DFT results

We ran r²SCAN+rVV10 on lead bismuth oxyiodide (PbBiO$_2$I) [#63] and found that its cell volume per atom is 22.2 A^3/atom. When Li₂MnNiO₈Ti₂ [C2/m] is calculated with r²SCAN+U, the cell volume per atom is 10.2 A^3/atom. Experiment gives Cu2CdSnSe4 (I-42m) a volume of 24.26 Å³/atom (diffraction). We ran DFT (PBE) on stannite-type copper cadmium tin selenide and found that its cell volume per atom is 25.4 A^3/atom. We ran r2SCAN meta-GGA on chromium monogermanide (CrGe) [#198] and found that its cell volume per atom is 14.7 A^3/atom.